DFT results

Q: What does r²SCAN give for TaMoVCrC2 (space group P4mm) (+2% uniaxial strain along [110], other dimensions held) (remark: without LO-TO splitting)?
A: The highest Γ-point phonon frequency is 704 cm^-1.

Q: What does r2SCAN+D3(BJ) give for 3R-TaS2 (-3% uniaxial deformation along [0001], cell otherwise fixed) (remark: without LO-TO splitting)?
A: The highest Γ-point phonon frequency is 413 cm^-1.
In experiments on unstrained TaS2 (2H, P63/mmc), the highest zone-centre phonon is 404 cm⁻¹ (single crystal, 300 K, Raman spectroscopy).

Q: What does PET-OMAD-S (machine-learned potential) give for Cs2AgInCl6 double perovskite (space group Fm-3m) (remark: without LO-TO splitting)?
A: The highest Γ-point phonon frequency is 272 cm^-1.
Measurements on it find a highest zone-centre phonon of 298 cm⁻¹ (powder, Raman spectroscopy).

Q: What does GGA-PBEsol give for tetragonal Au3CuTa4Zr4 (space group I4mm) (remark: without LO-TO splitting)?
A: The highest Γ-point phonon frequency is 205 cm^-1.

Q: What does SevenNet-l3i5 (machine-learned potential) give for tetragonal Al2GeS (space group I-42d) ((110) plane strained biaxially by -1.5%, remaining dimensions unchanged) (remark: without LO-TO splitting)?
A: The highest Γ-point phonon frequency is 331 cm^-1.

Task: estimate the r²SCAN result for Sr3Ti2PbO9 (space group P-3m1) (remark: without LO-TO splitting).
Answer: highest Γ-point phonon frequency 811 cm^-1

Task: estimate the r²SCAN result for BeZn2CdTe4 (space group P-42m) (on the lattice of BeMgZn2Te4) (remark: without LO-TO splitting).
Answer: highest Γ-point phonon frequency 406 cm^-1

Task: estimate the r²SCAN result for Hg2Cd2SeTe3 (space group Fmm2) (remark: without LO-TO splitting).
Answer: highest Γ-point phonon frequency 173 cm^-1

Q: What does MACE-MPA-0 (machine-learned potential) give for SrRhSn (space group P4/nmm) (+1% uniaxial strain along [110]) (remark: without LO-TO splitting)?
A: The highest Γ-point phonon frequency is 163 cm^-1.

Q: What does GGA-PBEsol give for tetragonal ordered Ga0.2Al0.8P (space group I-4) ((001) in-plane biaxial strain of -0.8%) (remark: without LO-TO splitting)?
A: The highest Γ-point phonon frequency is 440 cm^-1.

Task: estimate the GGA-PBEsol result for tetragonal Cs2TeF4Cl2 (space group I4/mmm) (remark: without LO-TO splitting).
Answer: highest Γ-point phonon frequency 477 cm^-1

Q: What does MACE-MPA-0 (machine-learned potential) give for tetragonal Ru2YP2 (space group I4/mmm) (keeping the ScRu2P2 lattice) (remark: without LO-TO splitting)?
A: The highest Γ-point phonon frequency is 435 cm^-1.